First-principles data

We ran DFT (LDA) on monoclinic C28H14O6 (space group P21/c) (at 2 gigapascals) and found that its hole mass (harmonic mean over directions) is 2.091 m_e.
We ran DFT-r2SCAN on tetragonal ZnCu2O4 (space group I41/a) ((001) in-plane biaxial strain of -2.4%) (remark: doubtful) and found that its hole mass (harmonic mean over directions) is 3.252 m_e.
When tetragonal AgNa2KO2 (space group I4/mmm) is calculated with DFT-r2SCAN (remark: doubtful), the hole mass (harmonic mean over directions) is 1.939 m_e.
We ran r²SCAN+rVV10 on RbAgC2 (space group P42/mmc) (remark: doubtful: it relaxed to a cell whose proportions differ from the given one's by over 8%) and found that its hole mass (harmonic mean over directions) is 2.125 m_e.
When BaBiSe2F (space group P4/nmm) (+1% uniaxial strain along [110]) is calculated with DFT-PBEsol (remark: doubtful: two programs disagree under PBEsol), the hole mass (harmonic mean over directions) is 0.338 m_e.
When triclinic C6H2B2Cl2O4 (space group P-1) (at 1 gigapascals) is calculated with r²SCAN+D3(BJ) (remark: doubtful), the hole mass (harmonic mean over directions) is 1.661 m_e.
We ran DFT-HSE06 on rhombohedral Ag2KPCl6 (space group R3) ((0001) biaxial strain, ε_∥ = +3%, ε_⊥ = 0) (remark: doubtful) and found that its hole mass (harmonic mean over directions) is 1.999 m_e.
When orthorhombic MoCa2SrN4 (space group Pmn21) (at 4 gigapascals) is calculated with DFT-PBEsol, the hole mass (harmonic mean over directions) is 2.444 m_e.
As measured, unstrained Bi2Te3 (R-3m) has a hole mass of 0.21 m_e (300 K). When Bi2Te3 (space group P-3m1) (+1% biaxial strain in the (0001) plane) is calculated with GLLB-SC, the hole mass (harmonic mean over directions) is 0.493 m_e.
We ran DFT (LDA) on Mo4SeTe7 (space group P3m1) (-2.4% biaxial strain in the (0001) plane) and found that its hole mass (harmonic mean over directions) is 0.749 m_e, its energy relative to the unstrained cell is 16.10 meV/atom and its mean in-plane stress, positive in tension is -4.643 GPa.
We ran DFT-r2SCAN on trigonal TlHgCsCl6 (space group P312) (remark: doubtful) and found that its hole mass (harmonic mean over directions) is 4.684 m_e.
When K3TaSeTe3 (space group R3m) (-0.5% uniaxial strain along [0001]) is calculated with DFT-r2SCAN, the hole mass (harmonic mean over directions) is 0.711 m_e.
When monoclinic ordered Mg0.2Zn0.4Hg0.4Te (space group Cm) is calculated with DFT-PBEsol, the hole mass (harmonic mean over directions) is 0.128 m_e.
As measured, AlCuO2 (delafossite 3R, R-3m) has a hole mass of 0.6 m_e (single crystal, in the basal plane, 300 K, ARPES). We ran DFT-PBEsol on beta-AlCuO2 (remark: doubtful) and found that its hole mass (harmonic mean over directions) is 6.141 m_e.
When orthorhombic AlAsO4 (space group C2221) is calculated with DFT-PBEsol, the hole mass (harmonic mean over directions) is 2.712 m_e.
We ran DFT (LDA) on orthorhombic C6H13ClN2 (space group Cmc21) (remark: doubtful) and found that its hole mass (harmonic mean over directions) is 5.506 m_e.